C32H22Br2O2 (P-1): calculated and measured properties

Volume. Calculations give 10.22 Å³/atom with HSE06+D3(BJ), 10.16 Å³/atom with r²SCAN+D3(BJ) and 10.12 Å³/atom with rVV10. Experiment gives 10.48 Å³/atom (153 K, diffraction).